DFT-r2SCAN predicts that Hf3AsN3 (space group R3m, no. 160) (remark: another defect is cheaper) has a formation energy of the most stable exchange antisite pair of 8.46 eV. HSE06, with the vacuum from r²SCAN+rVV10 predicts that the (110) surface of CuAlF6 (space group C2/m) has an E_vac − E_CBM (HSE06, most stable face) of 8.69 eV. r²SCAN+rVV10 predicts that RbGa2Al5O2N6 (space group Cmc21, no. 36) has a rigidity modulus of 86 GPa and a Young's modulus of 212 GPa. DFT-r2SCAN gives In2TeSe2 (space group R3m, no. 160) a crystallographic density Dx of 5.55 g cm⁻³, an energy above the convex hull of competing phases of 38 meV per atom and a cohesive energy Ec of 3.00 eV atom⁻¹. r²SCAN+rVV10 predicts that Cs2Cu2TiGeO6 (space group P2/c, no. 13) has a crystallographic density Dx of 4.70 g cm⁻³, an energy above the convex hull of competing phases of 84 meV per atom and a cohesive energy Ec of 4.89 eV atom⁻¹. DFT-HSE06 gives SrBr2 (space group P-3m1, no. 164) a computed band gap of 5.51 eV. DFT-r2SCAN predicts that dhcp Au has an area-averaged γ of the equilibrium crystal shape (ECS) of 0.93 J m⁻², a Wulff area ratio A_{hkl}/A_total for the dominant form of 32 %, a flatness of the equilibrium crystal shape of 1.01, a Wulff shape elongation of 1, a Wulff shape sphericity Ψ of 0.94 and a formation energy of a 5 nm nanoparticle of 0.132 eV atom⁻¹. In experiments on Au (Fm-3m), the mean surface energy is 1.4 J/m² (solid-vapor). r²SCAN+rVV10 gives Y5GaTe5 (space group C2/m, no. 12) a cell volume per atom of 31.0 Å³ per atom. DFT-r2SCAN predicts that LiSr2Zn2GaN4 (space group Cm, no. 8) has a rigidity modulus of 66 GPa and a Young's modulus of 164 GPa. DFT-HSE06 predicts that Ca4Ga6O13 (space group I-43m, no. 217) has a ΔHf of -2.36 eV atom⁻¹. DFT-r2SCAN predicts that Ti12Pt2Au4C9 (space group R-3m, no. 166) has a cell volume per atom of 12.5 Å³ per atom. r²SCAN+rVV10 gives the RhPt2(015) surface (space group Immm, no. 71) a surface formation energy of 2.42 J m⁻². DFT-HSE06 predicts that Zr2CuSb3 (space group P-4m2, no. 115) has a computed band gap of 0.00 eV. DFT-HSE06 gives CaAl12Si4O27 (space group P-3, no. 147) a computed minimum direct band gap of 7.69 eV. DFT-r2SCAN gives YCo2Si3 (space group P-3m1, no. 164) a net magnetic moment μ of 0.00 μB/atom. DFT-r2SCAN predicts that BaLa5Hf12N18 (space group C2/m) has a bulk modulus B0 of 197 GPa. r²SCAN+rVV10 predicts that Ba7Ag8C32 (space group Pmmm, no. 47) has a crystallographic density Dx of 4.64 g cm⁻³, an energy above the convex hull of competing phases of 34 meV per atom, a cohesive energy Ec of 6.25 eV atom⁻¹ and a density of states at the Fermi level of 0.23 per eV per atom. DFT-r2SCAN gives LaWN3 (space group P-1, no. 2) (treated as non-magnetic) a cell volume per atom of 17.6 Å³ per atom. DFT-r2SCAN gives the Mg4Ga2N(112) surface (space group I41/amd, no. 141) a surface formation energy of 1.09 J m⁻². r²SCAN+rVV10 predicts that the ScSbO4(101) surface (space group P2/c, no. 13) has an ionization potential of 7.39 eV. DFT-r2SCAN gives β-V2N (space group P-31m, no. 162) a cell volume per atom of 10.3 Å³ per atom. r²SCAN+rVV10 predicts that the BiTi6S13F(0001) surface (space group R3, no. 146) has a surface formation energy of 0.10 J m⁻². DFT-r2SCAN gives Ba5NiBi3 (space group P63/mcm, no. 193) (remark: the magnetic order is undecided) a maximum on-site magnetic moment of 0.92 Bohr magnetons, a μ_0M_s of 0.03 T, a magnitude of the spin polarization at the Fermi level of 76 % and a min(E_non-FM) − EFM of 0.6 meV per magnetic atom. DFT-r2SCAN predicts that CsScO2 (space group R-3m) has a net magnetic moment μ of 0.00 μB/atom. DFT-r2SCAN gives Mn3B4 (space group Immm) (elements: metals) (remark: another defect is cheaper) a formation energy of the most stable exchange antisite pair of 5.63 eV. r²SCAN+rVV10 gives the GaB4As5(100) surface (space group I-4, no. 82) a surface formation energy of 1.46 J m⁻². DFT-r2SCAN gives PaPdIn5 (space group P4/mmm) a rigidity modulus of 40 GPa and a Young's modulus of 103 GPa. DFT-r2SCAN gives Ca2NiO4 (space group Cmce, no. 64) a bulk modulus B0 of 151 GPa. the study of adsorption in HSE06 (starting from r²SCAN's structures) gives the MnSnAs2(101) surface (space group I-42d, no. 122) an energy of oxygen adsorption with the Heyd–Scuseria–Ernzerhof (HSE06) functional of 0.61 eV, a ΔE_ads(CO) at the HSE06 level of -0.26 eV and a HSE06 adsorption energy difference E_ads(O) − E_ads(CO) of 0.87 eV. r²SCAN+rVV10 gives MoS2 (space group P-6m2, no. 187) a cell volume per atom of 19.8 Å³ per atom. Experiment gives MoS2 (R3m) a volume of 17.73 Å³/atom (diffraction). DFT-r2SCAN gives the Nb3MoBS4(210) surface (space group I4/mcm, no. 140) a surface formation energy of 0.01 J m⁻². DFT-r2SCAN gives Sc8Ti31RuN40 (space group P4/m, no. 83) a net magnetic moment μ of 0.00 μB/atom.